Computed values

| Formula | Space group | System | Method | Computed smallest direct gap [eV] | experimental value |
|---|---|---|---|---|---|
| zinc-blende CdS | F4̄3m | (111) in-plane biaxial strain of -0.75% | HSE06@PBE | 2.025 | unstrained CdS (cubic, F-43m): band gap 2.5 eV (298 K) |
| zinc-blende AlAs | - | - | TASK | 3.719 | smallest direct gap 3.02 eV |
| antifluorite Li₂O | - | - | mBJ | 7.503 | - |
| rock-salt SrTe | Fm3̄m | at p = 1 GPa | DFT-PBEsol | 2.270 | SrTe (Fm-3m) at ambient pressure: smallest direct gap 3.6 eV (optical spectroscopy) |
| dolomite-type SrB₂SnO₆ | R3̄ | - | HSE06@PBE | 6.193 | - |
| elpasolite Cs₂AgSbCl₆ | - | - | hybrid DFT (HSE06) | 3.284 | - |
| AlBPSb | P3m1 | on the lattice of GaBPSb | DFT (LDA) | 1.307 | - |
| rutile GeO₂ | - | (001) in-plane biaxial strain of +1.5% | GW (G₀W₀@PBEsol) | 3.469 | unstrained GeO2 (rutile, P42/mnm): band gap 4.68 eV |
| zinc-blende ZnO | - | -2.4% uniaxial strain parallel to [110] | HSE06@PBE | 2.421 | unstrained ZnO (zinc blende, F-43m): band gap 3.27 eV |
| 3C-SiC | F4̄3m | at p = 5 GPa | PBE0@PBE | 6.446 | SiC (3C, F-43m) at ambient pressure: smallest direct gap 5.8 eV (X5v-X1c critical point transition, assigned with band calculation, reflectivity) |
| antifluorite Li2Se | Fm-3m | - | PBE0@PBE | 5.097 | - |
| CaC₂ | I4/mmm | at p = 5 GPa | HSE06@PBE | 3.435 | - |
| Li₃As | Fm3̄m | - | HSE06@PBE | 3.297 | - |
| KO₃Br | R3m | (0001) in-plane biaxial strain of +3.6% | GW (G₀W₀@PBE) | 6.418 | - |
| α-LiMgP | - | - | hybrid DFT (HSE06) | 3.357 | - |
| Tl3TaS4 | I-43m | - | r2SCAN+rVV10 | 2.828 | optical gap 2.6 eV (optical transmittance edge) |